Calculated properties

rhombohedral Ag3SnTe3 [R-3, No. 148] | HSEsol | energy of formation -0.14 eV per atom
Ca4Fe9O17 [P1] | r²SCAN+U | shear modulus 58 GPa | Young's modulus 153 GPa
orthorhombic tetraphosphorus trisulfide [Pnma, No. 62] | hybrid DFT (HSE06) | theoretical band gap 3.07 eV
Pd3S2 [R32] | DFT (r2SCAN) | density 7.41 g/cm³ | energy above competing phases 114 meV/atom | cohesive energy 3.92 eV/atom | states at Fermi level 0.36 per eV per atom
tetragonal Ba3Sn2O7 [I4/mmm, No. 139] | Boltzmann equation in r²SCAN | share of the lattice thermal conductivity that is tunnelling between modes at 300 K by the Boltzmann equation in r2SCAN 5.46 % | ratio of the best direction's lattice thermal conductivity to the worst's at 300 K by the Boltzmann equation in r2SCAN 1.87 | lattice thermal conductivity in r2SCAN at 300 K in the worst direction 3.35 W/(m K) | mean width of the phonons, as a share of their frequency, at 300 K by the Boltzmann equation in r2SCAN 2.36 % | mean lattice thermal conductivity at 300 K by the Boltzmann equation in r2SCAN 5.29 W/(m K)
cubic ordered In0.75Ga0.25P [P-43m, No. 215] | r²SCAN+rVV10 with the gap of HSE06, with independent particles | film's extinction coefficient k at 365 nm 1.12 | film's refractive index n at 365 nm 3.74
cubic RuSn [P2_13, No. 198] | DFT (r2SCAN) | bulk modulus 169 GPa
monoclinic Ti4CO5 [C2/m, No. 12] | DFT (PBEsol) | net moment 0.00 μB per atom
orthorhombic barium nitridoborate [P2_12_12_1, No. 19] | DFT (r2SCAN) | volume 19.4 Å³ per atom [experiment: volume 19.25 Å³/atom (diffraction)]
layered lithium niobite | DFT (r2SCAN) | Debye mean of the sound speeds 4.72 km/s | highest sound speed in any direction 8.86 km/s | lowest sound speed in any direction 3.35 km/s | acoustic impedance of a polycrystal 42.5 MRayl | least lattice thermal conductivity at 300 K by Cahill's model 1.51 W/(m K)
PbTe3 [P21/m] | a photodiode's simulation (drift-diffusion, with HSE06's gap and AMSET on r²SCAN's bands) | photodiode bandwidth 7.39 GHz | bandwidth-efficiency product 7.39 GHz | saturation current density 1276.0 A/cm² | quantum efficiency at 780 nm 100 %
orthorhombic GdMg2Cu [Cmcm, No. 63] | Meep, on r²SCAN | wire-grid extinction ratio at 365 nm 17.2 dB | wire-grid transmittance at 365 nm 62 %
CaYAlSiO6 [Pc], (010) surface | DFT (r2SCAN) | surface energy 1.49 J/m²
rhombohedral Sr3HoRhO6 [R-3c, No. 167] | the Bethe-Salpeter equation for an X-ray absorption spectrum (on r²SCAN's bands) | cross-section at the first peak of the O K edge by the Bethe-Salpeter equation 1.71 Mb
trigonal MgZn2P2 [P-3m1, No. 164] | DFT (r2SCAN) | energy of formation -0.49 eV per atom
stannite-type CuZn2GaS4 | r²SCAN+rVV10 | volume 18.9 Å³ per atom [experiment: volume 19.03 Å³/atom (299 K, diffraction)]
orthorhombic beryllium aluminium oxide(100) surface [Pnma, No. 62] | DFT (r2SCAN) | surface energy 2.20 J/m²
trigonal LiScTeSe [P3m1, No. 156] | DFT (r2SCAN) | volume 25.6 Å³ per atom
orthorhombic ZrCoP [Pnma, No. 62] | r²SCAN+rVV10 | density 7.32 g/cm³ | energy above competing phases -75 meV/atom | cohesive energy 6.01 eV/atom | states at Fermi level 0.14 per eV per atom
rhombohedral La5Te4I [R-3m, No. 166] | r²SCAN+rVV10 | bulk modulus 58 GPa
NiGa2O4 [Imma] | r²SCAN+U with independent particles and r²SCAN+U's gap, at long wavelengths | long-wave birefringence by independent particles 0.014 | long-wave refractive index by independent particles 2.01
LiTa3B8 [P6/mmm] | r²SCAN, Reuss's bound at 300 K | Reuss bulk modulus at 300 K by r2SCAN 178.2 GPa
rhombohedral Rb2BaOsO6 [R-3, No. 148] | DFT (r2SCAN) | density 5.60 g/cm³ | energy above competing phases 4 meV/atom | cohesive energy 4.66 eV/atom
half-Heusler MgPdSb [F-43m, No. 216] | r²SCAN, with independent particles | film's extinction coefficient k at 365 nm 2.09 | film's refractive index n at 365 nm 3.53
TlZnGaO4 [R3m] | hybrid DFT (HSE06) (remark: or more) | least vertical distance from the electrons' band to the next, near its edge, in HSE06 3 eV
monoclinic La2SnTe [C2/c, No. 15] | DFT (r2SCAN) | volume 35.5 Å³ per atom
triclinic potassium orthostannate(10-1) surface [P-1, No. 2] | DFT (r2SCAN) | surface energy 0.38 J/m²
monoclinic CaAl2(PO4)2F2 [C2, No. 5] | Boltzmann equation in r²SCAN+U | share of the lattice thermal conductivity that is tunnelling between modes at 300 K by the Boltzmann equation in r2SCAN+U 7.50 % | ratio of the best direction's lattice thermal conductivity to the worst's at 300 K by the Boltzmann equation in r2SCAN+U 1.22 | lattice thermal conductivity in its worst direction at 300 K by the Boltzmann equation in r2SCAN+U 5.48 W/(m K) | mean width of the phonons, as a share of their frequency, at 300 K by the Boltzmann equation in r2SCAN+U 1.58 % | mean lattice thermal conductivity in r2SCAN+U at 300 K 5.91 W/(m K)
monoclinic ordered Hf0.5Zr0.5O2 [P2_1/c, No. 14] | r²SCAN+rVV10 | energy of formation -3.77 eV per atom
tetragonal Ga2BiAs(112) surface [P-4m2, No. 115] | r²SCAN+rVV10 | surface energy 0.57 J/m²
chalcopyrite ZnSnAs2 [I-42d] | DFT (r2SCAN) | electronic permittivity 13.98 | lowest optical vibration at Γ 66 cm⁻¹ | highest vibration at Γ, with the longitudinal shift 248 cm⁻¹ | mean frequency of the polar vibrations 229 cm⁻¹ [experiment: electronic permittivity 13 (in the basal plane)]
monoclinic Ca3Nd2Ge4 [P2_1/c, No. 14] | DFT (r2SCAN) | density 5.00 g/cm³ | energy above competing phases -33 meV/atom